DFT results

formula & symmetry & case & lab value & theory & remark & result \\
\hline
tetragonal Rb$_2$NaInF$_6$ & I4/m & - & - & BLYP+D3(BJ) & doubtful & CBM effective mass 0.61 mₑ \\
LiCuInAlTe4 & I-4 & - & - & BEEF-vdW & - & largest normal-mode wavenumber at the simulation cell's Brillouin-zone center 370.5 cm⁻¹ \\
monoclinic SbS$_2$ & C2/m & +1% biaxial strain in the (001) plane, other dimensions held & - & PET-MAD-S 1.6+D3(BJ) (machine-learned potential) & - & strain energy per atom 1.326 meV/atom; average in-plane stress (tensile positive) 0.904 GPa \\
monoclinic Mo$_3$Si$_4$Ge$_2$ & C2 & - & - & MACE-MPA-0 (machine-learned potential) & - & formation energy -0.33 eV per atom \\
CsCl-type LaAg & Pm-3m & - & volume = 26.58 Å³/atom (diffraction) & r2SCAN & - & mean atomic volume 27.8 Å^3/atom \\
orthorhombic Pb$_2$ZnO$_3$ & Immm & - & - & LDA & - & frequency of the lowest Γ-point optical mode (negative values denote imaginary frequencies) -85.50 cm⁻¹ \\
tetragonal KRbAu$_2$ & P4/mmm & - & - & PBEsol & - & frequency of the lowest Γ-point optical mode (negative values denote imaginary frequencies) 30.15 cm⁻¹ \\
tetragonal Al$_4$PAs$_3$ & P-4m2 & - & - & r2SCAN & without LO-TO splitting & highest Γ-point phonon frequency 438 cm⁻¹ \\
rhombohedral Rb$_2$KAu$_3$Bi$_2$ & R-3m & - & - & MACE-MPA-0 (machine-learned potential) & - & second-order elastic constant C$_{44}$ 3.61 GPa; Hill-averaged Poisson ratio 0.402; polycrystalline P-wave velocity 1.760 km/s; polycrystalline transverse sound velocity 0.713 km/s; Debye temperature from elastic wave velocities 73.57 K \\
BaTiTa2O8 & P-3m1 & - & - & PBEsol & - & incompressibility 71 GPa \\
hexagonal Rh$_3$Sn & P6$_3$/mmc & - & - & r2SCAN & - & mean atomic volume 15.1 Å^3/atom \\
HgMg3Se4 & P-43m & - & - & LDA & - & computed lowest direct bandgap 1.192 eV \\
orthorhombic Ir$_2$In$_2$B & Immm & at 4.5 GPa & - & HSE12 & - & computed energy gap 0.00 eV \\
trigonal Sc$_2$Cu$_3$Zn & P-3m1 & - & - & HSE06 & - & incompressibility 92 GPa \\
cubic ScIr$_2$Ga & Fm-3m & -1% biaxial strain in the (110) plane & - & HSE06 & - & density of states within about 0.2 eV of the Fermi energy 0.064 states/eV per atom; strain energy per atom 4.012 meV/atom; average in-plane stress (tensile positive) -4.410 GPa \\
rhombohedral HgZn$_2$S$_3$ & R3m & - & - & PBEsol & - & Debye temperature from elastic wave velocities 256.6 K \\
Si3Ge2C & Imm2 & - & - & HSE06 & - & density of states within about 0.4 eV of the Fermi energy 0.040 states/eV per atom; mixing energy relative to Si$_5$C and Ge$_5$C in the Imm2 structure -40.80 meV/atom \\
trigonal HfTi$_2$SiC$_4$ & P3m1 & -0.8% biaxial strain in the (0001) plane & - & PBEsol & without LO-TO splitting & highest Γ-point phonon frequency 810 cm⁻¹ \\
CaCu2Sn & P4/mmm & - & - & r2SCAN+SOC & - & density of states within about 0.2 eV of the Fermi energy 0.401 states/eV per atom; average Fermi velocity 8.248 10⁵ m/s \\
orthorhombic TiPSe & Immm & - & - & HSE06 & - & frequency of the lowest Γ-point optical mode (negative values denote imaginary frequencies) 133.2 cm⁻¹ \\
trigonal MoSiGe & P3$_2$12 & - & - & LDA & - & frequency of the lowest Γ-point optical mode (negative values denote imaginary frequencies) 154.2 cm⁻¹ \\
orthorhombic Ba$_2$Ta$_2$O$_7$ & Imma & on the lattice of Ba2Bi2O7 & - & r2SCAN & without LO-TO splitting & highest Γ-point phonon frequency 752 cm⁻¹ \\
monoclinic Hf$_2$TiS$_4$Se$_2$ & Cm & - & - & N12 & doubtful & CBM effective mass 0.68 mₑ \\
Sr2SiO4 & P21/m & - & Sr2SiO4 (phase not stated): refractive index = 1.756 (at 589 nm, greatest principal value) & r2SCAN & - & frequency of the lowest Γ-point optical mode (negative values denote imaginary frequencies) 16.07 cm⁻¹; average electronic part of the relative permittivity 2.934; long-wavelength refractive index n$_∞$ averaged over polarisation directions 1.713 \\